DFT results

LaHgSi in P6_3/mmc; r2SCAN; volume 25 Å³/atom
RbSnP in R3m; PBEsol+D3(BJ); volume 29 Å³/atom
La2InSbTe6 in Cm; r²SCAN+D3(BJ); volume 37 Å³/atom
rock-salt BaTe, under 2 GPa pressure; PBEsol; volume 40 Å³/atom; vs lab value: BaTe (Fm-3m) at ambient pressure: volume 42.62 Å³/atom (diffraction)
Ba2LaS3 in P-3m1; PBEsol; volume 29 Å³/atom
IrAl5 in Pmmm, biaxially strained by +2.4% in the (010) plane; PET-OMAD-S (machine-learned potential); volume 15 Å³/atom
YRu2P2 in I4/mmm; HISS; volume 15 Å³/atom
B8 BaO, initial space group P63/mmc; PBEsol; volume 20 Å³/atom
Sc4InGeC2 in P-6m2; SevenNet-l3i5 (machine-learned potential); volume 18 Å³/atom
CdGaBiTe2Se2 in C2; SevenNet-l3i5 (machine-learned potential); volume 30 Å³/atom
Nb4Cr in R-3m; MACE-MPA-0 (machine-learned potential); volume 17 Å³/atom
SrPtAl2 in R-3m; PBEsol; volume 22 Å³/atom
Ti2Ru in I4/mmm; PBEsol; volume 15 Å³/atom
alpha-MoCl3; r²SCAN+rVV10; volume 23 Å³/atom; vs lab value: volume 22.22 Å³/atom (diffraction)
LaCo2Sb2 in Fmmm; PBEsol; volume 20 Å³/atom
Rh2PtCuAl4 in C222; MACE-MPA-0 (machine-learned potential); volume 14 Å³/atom